First-principles data

According to r²SCAN+rVV10, NaSn6Ge24MoTe32 in Cm has a volume of 28.2 A^3/atom.
At the r²SCAN level, InAsO3 in Pnma shows a volume of 12.5 A^3/atom.
According to HSE06, BaBeO₂ in Cmce, #64 has a theoretical energy band gap of 5.53 eV.
At the r²SCAN level, RbKU2O6 in Fm-3m shows a maximum magnetic moment on an individual atom of 0.93 μ_B, a net magnetization of 0.00 T and a magnetic energy difference ΔE = E_other − E_FM (lowest-energy other order) of -15 meV per magnetic atom.
As measured, K2GeF6 (P-3m1) has a formation enthalpy of -2603 kJ/mol (at 298 K, by solution calorimetry). According to r²SCAN, K₂GeF₆ in P-3m1, #164 has a ΔE_f of -3.00 eV atom⁻¹.
According to HSE06, as a correction to r²SCAN+rVV10, the (001) surface of Hg3(HF)2(OH)3F3 in P21 has a HSE06 ionization potential of 9.20 eV and an EA (HSE06, most stable surface) of 5.91 eV.
At the HSE06 level, BiMgSbO₆ in P312, #149 shows a theoretical direct band gap of 3.00 eV and a mass per unit volume of 6.79 g/cm^3.
According to HSE06, Mg₃AsI₃ in P-3m1, #164 has a theoretical direct band gap of 3.04 eV.
At the r²SCAN level, MoRh₂ in Cmcm, #63 shows a net spin moment of 0.00 μ_B/atom.
According to r²SCAN, Cr₉S₁₄ in P6/m, #175 has a mass per unit volume of 2.75 g/cm^3, a formation energy with respect to competing phases of 74 meV per atom, a cohesive energy E_c of 4.11 eV atom⁻¹ and a total density of states (TDOS) at E_F of 0.15 per eV per atom.
At the r²SCAN+U level, Fe₁₃O₂₀ in I4₁/a, #88 shows a ΔE_f of -1.63 eV atom⁻¹.
According to r²SCAN+rVV10, BaCa4Te5 in R-3m has a ΔE_f of -1.95 eV atom⁻¹.
At the r²SCAN+rVV10 level, Rb₂PtSe₂ in Immm, #71 shows a volume of 28.8 A^3/atom.
According to HSE06, CsKGa₂O(BO₃)₂ in C222₁, #20 has a theoretical energy band gap of 5.31 eV.
At the r²SCANh level, Ca₂₃HgSn₄O₃₂ in Cmmm, #65 shows a theoretical band gap including spin-orbit coupling of 3.65 eV, a mass per unit volume of 4.07 g/cm^3 and a formation energy with respect to competing phases of 25 meV per atom.
According to HSE06+D3, Zn₄PoTe₂Se in I-4, #82 has a net spin moment of 0.00 μ_B/atom.